Simulation summary

We ran HISS on Cu3Mg2As [R-3m, #166] and found that its calculated band gap is 0.00 eV. When Ti3Ir2PdAl3 [P-62m] is calculated with r2SCAN meta-GGA (remark: without LO-TO splitting), the highest zone-center phonon is 372 cm-1. We ran DFT (PBEsol) on Ag2Te2Se [C2/m, #12] (+3.6% shear strain between [100] and [010]) and found that its lowest optical phonon at the zone centre (negative if imaginary) is 45.45 cm⁻¹. When MoW3Se2Te6 [P3m1, #156] (+2.4% uniaxial strain along [1-100], other dimensions held) is calculated with rVV10, the lowest optical phonon at the zone centre (negative if imaginary) is 13.73 cm⁻¹. When Ta2NbZrGe2 [P4mm, #99] is calculated with r2SCAN meta-GGA, the density is 10.68 g/cm³, the mean distance to the nearest neighbour is 2.726 Å, the lattice constant a is 3.809 Å, the lattice constant c is 7.406 Å and the mean distance from the Ta site to its 8 nearest neighbours is 2.724 Å. When HfTiZrSn [P4mm] is calculated with DFT (PBEsol), the resistivity times mean free path, ρλ (in the basal plane) is 9.348 10⁻¹⁶ Ω m² and the resistivity times mean free path, ρλ (along c) is 20.09 10⁻¹⁶ Ω m². We ran SevenNet-0 (machine-learned potential) on InYScAl [F-43m] and found that its bulk modulus is 71 GPa. We ran AM05 on GaBr2I [P63/mmc] and found that its formation energy is -0.33 eV/atom. When LiRbBr2 [Immm, #71] is calculated with r2SCAN meta-GGA, the lowest optical phonon at the zone centre (negative if imaginary) is 26.72 cm⁻¹, the mean electronic relative permittivity is 2.603 and the long-wavelength refractive index (mean over directions) is 1.613. We ran DFT (PBEsol) on GaIn4As3Bi2 [R3m, #160] and found that its shear modulus (Hill average) is 22.26 GPa, its Young's modulus (Hill average) is 57.71 GPa, its elastic constant C11 is 82.15 GPa, its elastic constant C12 is 31.69 GPa, its elastic constant C13 is 27.06 GPa and its elastic constant C33 is 89.01 GPa. When Ti3Se2 [I4/mmm, #139] is calculated with HSE06+D3(BJ), the calculated band gap is 0.00 eV. We ran r2SCAN meta-GGA on AlBaBO3F2 [P6_3/m, #176] and found that its volume is 12.1 Å³/atom. In experiments on AlBaBO3F2 (P63/m), the volume is 12.12 Å³/atom (diffraction). When ZnMg2N2 [I4/mmm, #139] (-2.4% biaxial strain in the (100) plane) is calculated with SevenNet-l3i5+D3(BJ) (machine-learned potential), the energy relative to the unstrained cell is 13.92 meV/atom and the mean in-plane stress, positive in tension is -8.198 GPa. We ran SevenNet-0 (machine-learned potential) on TiHf3N3 [R3m, #160] and found that its lowest optical phonon at the zone centre (negative if imaginary) is 59.06 cm⁻¹. We ran RPA@r²SCAN on Mg2AgBO4 [I-42m, #121] and found that its formation energy is -2.30 eV/atom. When Hf4Ti [R-3m, #166] is calculated with MACE-MPA-0 (machine-learned potential) (remark: without LO-TO splitting), the highest zone-center phonon is 104 cm-1.